Q: What does CHGNet 0.3.0 (machine-learned potential) give for alpha-tungsten monoboride [I41/amd, No. 141] (uniaxial [100] strain of +3%)?
A: The volume is 10.6 Å³/atom.
Experimentally, unstrained WB (I41/amd) has a volume of 10.27 Å³/atom (diffraction).

Q: What does PET-OMat-S (machine-learned potential) give for Fe7Co [Pmmm, No. 47]?
A: The volume is 11.5 Å³/atom.